Simulation summary

TiNb4 in R-3m by LDA → cell volume per atom 17.1 Å³/atom
alpha-IrV by SG4 → cell volume per atom 13.4 Å³/atom; vs lab value: volume = 13.67 Å³/atom (diffraction)
ZnSbSe2S in P-1 by HSE06+D3(BJ) → formation energy per atom -0.27 eV atom⁻¹
GaAlN2 in P3m1 by PET-OMAD-S (machine-learned potential) (remark: without LO-TO splitting) → highest phonon wavenumber at q = 0 (without LO–TO splitting) 692 1/cm
Hg2CdMgSe4 in I-42m, +1.6% [100] uniaxial strain by PBE0 → calculated smallest valence-to-conduction band gap at the same k-point 1.667 eV, elastic strain energy 0.622 meV atom⁻¹, σ_uniaxial (tensile > 0) 0.449 GPa
ZnCo3Ca2 in R-3m by r²SCAN → lowest q = 0 optical phonon frequency ν_opt (minus sign if imaginary) 120.2 1/cm
ZnHg3STe3 in R3m by MVS → hole effective mass (harmonic mean over directions) 0.268 m₀
Ni5Cr in Cmmm by PBEsol+DMFT → maximum long-time d-shell magnetic moment in the paramagnetic phase 1.611 μB, largest equal-time local magnetic moment of any d shell 2.566 μB, QP mass enhancement 2.166
cubic NbBaO3 by LDA → electronic DOS in a window of about ±0.4 eV centered on the Fermi energy 0.237 states/eV per atom
WZnO4 in I41/a by rVV10 (remark: without LO-TO splitting) → highest phonon wavenumber at q = 0 (without LO–TO splitting) 853 1/cm; vs lab value: WZnO4 (P2/c): highest zone-centre phonon = 906.9 cm⁻¹ (Raman scattering)
In2Si2O7 in C2/m by r2SCAN-L → cell volume per atom 12.1 Å³/atom; vs lab value: volume = 11.89 Å³/atom (300 K, diffraction)
Cd2Li2Cs2TeSe3 in C2 by r²SCAN → hole effective mass (harmonic mean over directions) 0.659 m₀, largest normal-mode wavenumber at the simulation cell's Brillouin-zone center 326.6 1/cm, energy relative to the composition-weighted average of CsLiCdTe2 and CsLiCdSe2 in their I-4m2 forms 7.891 meV atom⁻¹
Pb3Mg2S3Se2 in R-3m, (10-10) in-plane biaxial strain of +2% by r²SCAN → elastic strain energy 6.075 meV atom⁻¹, mean in-plane stress (negative in compression) 1.984 GPa
LaIr in R-3m by optB88-vdW → lowest q = 0 optical phonon frequency ν_opt (minus sign if imaginary) 66.21 1/cm
V2Se2BrCl in Pm by mTASK → net magnetization 0.67 μ_B/atom
In2AgAsSe2 in I-4m2 by PET-OMAD-S (machine-learned potential) → elastic stiffness constant C44 24.21 GPa, Voigt-Reuss-Hill Poisson ratio ν_VRH 0.350, speed of sound (longitudinal, polycrystalline) 3.618 km/s, polycrystalline transverse sound velocity 1.738 km/s, Debye temperature from elastic constants 192.4 K
Sc3RhS6 in R-3 by r²SCAN (remark: doubtful) → hole effective mass (harmonic mean over directions) 0.491 m₀
HgTe in F-43m, (110) in-plane biaxial strain of +0.5% by vdW-DF3-opt2 → calculated bandgap 0.00 eV; vs lab value: unstrained HgTe (F-43m): band gap = 0.0 eV (300 K)
Y2ScRh3Ni3In3 in Imm2 by HSE12s → calculated bandgap 0.00 eV
WNbSSe3 in P3m1, (0001) in-plane biaxial strain of +1.6% by HSEsol → calculated bandgap 0.00 eV
InCdSbS in R3m by PBEsol → lowest q = 0 optical phonon frequency ν_opt (minus sign if imaginary) 34.28 1/cm
Zn2Ni3Ba in P6/mmm by HSE06 → compression modulus 87 GPa
CdRa2SeO6 in Fm-3m by HSE06 → cell volume per atom 14.2 Å³/atom
wurtzite Si0.5Ge0.5 by PBEsol on HSE06 bands with spin–orbit coupling → directionally averaged electron mobility at 300 K 333.9 cm2/V·s, basal-plane electron mobility at 300 K 421.3 cm2/V·s, c-axis component of the electron mobility tensor at 300 K 159.1 cm2/V·s, mean electron mobility in the plane of strain at 300 K 421.3 cm2/V·s, mobility of electrons along the normal to the strained plane at T = 300 K 159.1 cm2/V·s, μ_h along c at 300 K 2269 cm2/V·s